Ni3Sn3Bi [Cm] was studied in revPBE, where its density of states within about 0.2 eV of the Fermi energy equals 0.495 states/eV per atom. Within SevenNet-l3i5 (machine-learned potential), GeSi3 [P3m1] (at 1 GPa) is found to have a V/N of 21 Å^3/atom. AlGa2SbAs2 [Cm] (+2% biaxial strain in the (001) plane, other dimensions held) was studied in DFT-PBEsol, where its electron effective mass equals 0.03 m0. ReSnS2Se2 [P3m1] was studied in DFT (LDA), where its density of states within about 0.2 eV of the Fermi energy equals 0.516 states/eV per atom, its spin polarization around the Fermi energy equals 28.14 % and its largest local spin magnetic moment μ_spin equals 0.667 Bohr magnetons. Within DFT (r2SCAN), GeSn2SiO8 [Cmm2] is found to have a hole conductivity effective mass (directional harmonic mean) of 1.513 m0. Within MACE-MPA-0 (machine-learned potential), SnGeSeTe [R3m] is found to have a V/N of 29 Å^3/atom. Within DFT (LDA), Al2InP3 [P3m1] (+1% uniaxial strain along [1-100]) is found to have an E_strain of 0.765 meV/atom and a σ (uniaxial, tension positive) of 1.123 GPa. Within DFT (r2SCAN), a 2D form of PtZrS2Te2 is found to have a density of states within about 0.2 eV of the Fermi energy of 0.242 states/eV per atom. Experiment gives MoWS2Se2 (alloy, P63/mmc) an optical gap of 1.74 eV (nanostructure, UV-Vis absorbance). MoWS2Se2 [Cm] (-0.5% biaxial strain in the (100) plane) was studied in PBE0@PBE, where its calculated minimum direct band gap equals 2.341 eV. Zn3HgS4 [P-4m2] (+1.2% biaxial strain in the (001) plane) was studied in DFT (r2SCAN), where its V/N equals 21 Å^3/atom. When unstrained PbAu2 (Fd-3m) is measured, the volume is 20.75 Å³/atom (diffraction). Within EAM (force field), cubic Laves phase PbAu2 (-1% biaxial strain in the (001) plane) is found to have a V/N of 21 Å^3/atom. As measured, unstrained MgO (rocksalt, Fm-3m) has a highest zone-centre phonon of 396.5 cm⁻¹ (single crystal, 295 K, infrared reflectance). MgO [Fm-3m] (+4.5% biaxial strain in the (111) plane, other dimensions held) was studied in DFT-PBEsol (remark: without LO-TO splitting), where its highest-frequency Γ mode without LO–TO splitting equals 310 cm-1. GaSc3O6 [R3] (at 4 GPa) was studied in GLLB-SC, where its calculated bandgap equals 7.8 eV. Within DFT (r2SCAN), NbCoSn [F-43m] (+1.5% biaxial strain in the (001) plane) is found to have an E_strain of 8.255 meV/atom and an avg. in-plane stress (+ = tension) of 5.043 GPa. Within GW (G0W0@PBE), MgH4O2Cl2 [C2/m] (+2.25% shear strain between [001] and [010]) is found to have a calculated bandgap of 8.3 eV. NbYO4 [P2_1] (+0.75% uniaxial strain along [001]) was studied in DFT-PBEsol, where its electron effective mass equals 1.61 m0.